In the lab, Y2Ti2O7 (Fd-3m) shows a volume of 11.70 Å³/atom (293 K, diffraction) and a formation enthalpy of -3870 kJ/mol (powder, 298.15 K, oxide melt solution calorimetry). Y2Ti2O7 (space group P21) was studied in a learned potential, on a structure that the potential relaxed and DFT didn't, where its MLIP-relaxed volume (no DFT relaxation) equals 11.53 Å³ per atom, its formation energy from a machine-learning potential on its own relaxed structure without DFT relaxation equals -3.684 eV atom⁻¹ and its MLP-predicted formation energy with respect to competing phases for a structure relaxed by the MLP only, without DFT equals -25 meV atom⁻¹.